PBEsol gives MnAu12Ag3 (P4/mmm) a lattice parameter a of 4.098 Å and a lattice parameter c of 15.97 Å. r2SCAN predicts that an O(F) center (next to 1 Fe and 2 Mg) in FeMgF4 (C2/c) (1 in 16) has a lattice parameter a of 6.828 Å, a b-axis lattice constant of 10.68 Å, a lattice parameter c of 4.917 Å, an average nearest-neighbor distance at the 3-coordinate dopant site of 2.006 Å and a ΔV/V (per-atom volumes) of -2.215 %. PBEsol gives SnBa2Sb2 (C2/m) a lattice parameter a of 8.582 Å, a b-axis lattice constant of 10.11 Å, a lattice parameter c of 4.815 Å, a mass density of 6.117 g/cm^3, an average distance from each atom to its closest neighbor of 3.238 Å and a Ba–neighbour distance averaged over the 8 closest atoms of 3.608 Å. r2SCAN predicts that ZnPt2Sc (I4/mmm) has a lattice parameter a of 4.103 Å and a lattice parameter c of 7.429 Å. r²SCAN+rVV10 gives a Fe(V) center in Pt2VS6 (P-3m1) (1 in 4) a lattice parameter a of 3.501 Å, a lattice parameter c of 15.67 Å, an average nearest-neighbor distance at the 6-coordinate dopant site of 2.379 Å and a ΔV/V (per-atom volumes) of -0.173 %. PBEsol predicts that Mn3Nb2Ti (P4/mmm) has a lattice parameter a of 3.003 Å, a lattice parameter c of 8.978 Å, a mass density of 8.176 g/cm^3, an average distance from each atom to its closest neighbor of 2.592 Å and a closest atom–atom distance of 2.587 Å. PBEsol gives MnWTa2 (P4/mmm) a lattice parameter a of 3.128 Å, a lattice parameter c of 6.274 Å, a mass density of 16.25 g/cm^3, an average distance from each atom to its closest neighbor of 2.693 Å and a closest atom–atom distance of 2.674 Å. r2SCAN predicts that a Nb(Ti) center in Fe4TiMg (F-43m) (1 in 4) (remark: doubtful) has a lattice parameter a of 6.876 Å, an average nearest-neighbor distance at the 16-coordinate dopant site of 2.887 Å and a ΔV/V (per-atom volumes) of -0.533 %. HSE06 predicts that NbNaS6 (Cc) has a lattice parameter a of 7.632 Å, a b-axis lattice constant of 12.99 Å and a lattice parameter c of 7.174 Å. PBEsol predicts that cadmium cyanamide (R-3m) has a lattice parameter a of 3.527 Å and a lattice parameter c of 14.50 Å. Measurements on it find a = 3.532, c = 14.555 Å (diffraction). r2SCAN gives In substituting for Mg in CaMgCu (Pbcm) (1 in 8) a lattice parameter a of 5.771 Å, a b-axis lattice constant of 7.928 Å, a lattice parameter c of 5.999 Å, an average nearest-neighbor distance at the 6-coordinate dopant site of 2.825 Å and a ΔV/V (per-atom volumes) of -0.427 %. PBEsol gives Ga4Pd3PtCa2 (C222) a lattice parameter a of 5.760 Å, a b-axis lattice constant of 5.761 Å and a lattice parameter c of 10.99 Å. PBEsol gives Au5SiSb (P4/mmm) a lattice parameter a of 4.295 Å and a lattice parameter c of 6.957 Å. r2SCAN gives an Yb(Sc) center in AlAuScLi (F-43m) (1 in 8) a lattice parameter a of 6.432 Å, an average nearest-neighbor distance at the 8-coordinate dopant site of 2.804 Å and a ΔV/V (per-atom volumes) of 1.457 %. r2SCAN predicts that an Y(La) center in orthorhombic perovskite lanthanum gallate (1 in 8) has a lattice parameter a of 5.507 Å, a b-axis lattice constant of 7.769 Å, a lattice parameter c of 5.492 Å, an average nearest-neighbor distance at the 8-coordinate dopant site of 2.485 Å and a ΔV/V (per-atom volumes) of -0.634 %. r2SCAN gives Pb substituting for Sn in Cd2Sn2P3Sb (C2) (1 in 8) a lattice parameter a of 13.36 Å, a b-axis lattice constant of 6.074 Å, a lattice parameter c of 6.135 Å, an average nearest-neighbor distance at the 4-coordinate dopant site of 2.690 Å and a ΔV/V (per-atom volumes) of 0.702 %. r2SCAN predicts that a Zn(Sn) center in Cu3Au-type SnNi3 (1 in 8) has a lattice parameter a of 3.670 Å, an average nearest-neighbor distance at the 12-coordinate dopant site of 2.547 Å and a ΔV/V (per-atom volumes) of -1.488 %. r2SCAN gives CuAuY2Si2 (P-6m2) a lattice parameter a of 4.176 Å and a lattice parameter c of 7.858 Å. r2SCAN gives a Ta(Al) center in AlWO4 (C2/m) (25% Ta) a lattice parameter a of 9.320 Å, a b-axis lattice constant of 5.743 Å, a lattice parameter c of 4.617 Å, an average nearest-neighbor distance at the 6-coordinate dopant site of 1.970 Å and a ΔV/V (per-atom volumes) of 3.973 %. rVV10 gives ordered In0.5Ga0.5Se0.25Te0.75 (P3m1) a lattice parameter a of 4.211 Å and a lattice parameter c of 17.12 Å. r2SCAN predicts that ordered In0.25Ga0.75N (P-4m2) has a lattice parameter a of 3.257 Å and a lattice parameter c of 9.301 Å. r2SCAN gives a Fe(Ir) center in D019 Ir3Mo (1 in 18) a lattice parameter a of 5.490 Å, a lattice parameter c of 4.380 Å, an average nearest-neighbor distance at the 12-coordinate dopant site of 2.707 Å and a ΔV/V (per-atom volumes) of -0.567 %. r²SCAN+rVV10 gives FeAs2O (Pmc21) a lattice parameter a of 3.501 Å, a b-axis lattice constant of 7.418 Å and a lattice parameter c of 5.890 Å. r2SCAN predicts that a Ca(Cu) center in T′-lanthanum cuprate (I4/mmm) (1 in 5) has a lattice parameter a of 4.052 Å, a lattice parameter c of 12.46 Å, an average nearest-neighbor distance at the 4-coordinate dopant site of 2.238 Å and a ΔV/V (per-atom volumes) of 1.740 %. r2SCAN predicts that GaZr3N2 (P63/mmc) has a lattice parameter a of 3.239 Å and a lattice parameter c of 19.43 Å. r2SCAN gives Al3Au2PtZr2Hf (Amm2) a lattice parameter a of 4.100 Å, a b-axis lattice constant of 11.66 Å, a lattice parameter c of 6.796 Å, a mass density of 10.53 g/cm^3, an average distance from each atom to its closest neighbor of 2.669 Å and a Zr–neighbour distance averaged over the 15 closest atoms of 3.165 Å. r²SCAN+D3(BJ) gives ordered Ge0.5Si0.5C (R3m) a lattice parameter a of 3.143 Å and a lattice parameter c of 16.12 Å. r2SCAN predicts that Ag3MgBa3 (P-1) has a lattice parameter a of 4.765 Å, a b-axis lattice constant of 6.942 Å and a lattice parameter c of 15.68 Å. r2SCAN predicts that Ta substituting for Pb in rock-salt PbTe (Fm-3m) (1 in 16) has a lattice parameter a of 6.494 Å, an average nearest-neighbor distance at the 6-coordinate dopant site of 2.961 Å and a ΔV/V (per-atom volumes) of -1.962 %. r2SCAN predicts that Cl substituting for Se in K2PdSe2 (C2/m) (1 in 14) has a lattice parameter a of 8.327 Å, a b-axis lattice constant of 9.651 Å, a lattice parameter c of 3.779 Å, an average nearest-neighbor distance at the 2-coordinate dopant site of 2.616 Å and a ΔV/V (per-atom volumes) of -0.232 %. r²SCAN+D3(BJ) predicts that a Sb(Te) center (site 2 of 3) in ordered Hf0.5Zr0.5Se0.5Te1.5 (Cm) (1 in 18) has a lattice parameter a of 14.88 Å, a b-axis lattice constant of 3.915 Å, a lattice parameter c of 6.795 Å, an average nearest-neighbor distance at the 3-coordinate dopant site of 2.858 Å and a ΔV/V (per-atom volumes) of -1.042 %. r2SCAN predicts that a W(Cu) center in copper(I) tetracyanoborate (P-43m) (1 in 4) has a lattice parameter a of 5.398 Å, an average nearest-neighbor distance at the 4-coordinate dopant site of 1.945 Å and a ΔV/V (per-atom volumes) of 0.706 %.